Simulation summary

Calculations on a Zr-on-La substitution in ScLaGeO5 (C2/c) (on 1 of 4 sublattice sites) with r²SCAN yield a substitution energy of 2.92 eV.

Calculations on Cr substituting for Ta in TaTe4 (Cccm) (1 in 8) with optPBE-vdW (remark: doubtful: it includes the strain energy of another functional's geometry) yield a substitution energy of 1.36 eV.

With r²SCAN, we obtain for a neutral Al-on-Si antisite in AlRhRuSi (F-43m) (32 atoms/cell) a density of states within about 0.4 eV of the Fermi level of 0.259 states/eV per atom.

Calculations on Y3CuZn2 (P4/mmm) with GGA-PBEsol yield a bulk modulus of 70 GPa.

With HISS+SOC, we obtain for the (010) facet of magnesium telluride (MgTe) (Pmmn) (21.0 Å thick) a calculated smallest direct gap of 3.367 eV. When bulk MgTe (F-43m) is measured, the band gap is 3.5 eV (quoted in the Experimental column of Table 1).

With r²SCAN, we obtain for scheelite strontium tungsten oxide (I4_1/a) a calculated smallest direct gap of 4.967 eV.

Calculations on Ni5InSn2 (Cmmm) with HSE yield a volume of 13.9 Å³ per atom.

With r²SCAN, we obtain for a neutral Fe-on-Ga antisite (next to 5 Fe, 5 Ga and 2 Sc) in Ga7Fe5Sc (Imm2) (26 atoms/cell) a mean outward shift of the defect site's first shell of neighbours of -0.047 Å and a largest shift of a host atom of 0.224 Å.

Calculations on the neutral O self-interstitial in SnHfZn4O8 (P2/m) (28 atoms/cell) with DFT-LDA yield a calculated widest gap near the Fermi level of 1.440 eV and a calculated gap between filled and empty levels of 1.440 eV.

With HSE, we obtain for a Pb-on-Ca substitution in cubic monocalcium silicate perovskite (Pm-3m) (7.14% Pb substitution) a lattice constant a of 3.578 Å, a mean distance from the doped site to its 12 nearest neighbours of 2.582 Å and a change in volume per atom of 0.874 %.

Calculations on the BiLa3Se2 (10-10) surface (P-3m1) (15.2 Å thick) with SCAN+rVV10 (remark: doubtful: it includes the strain energy of another functional's geometry) yield a surface energy of 1.10 J/m².

With HSE, we obtain for Ca6Sr2SiGe3 (Pm) a formation energy of -0.60 eV per atom.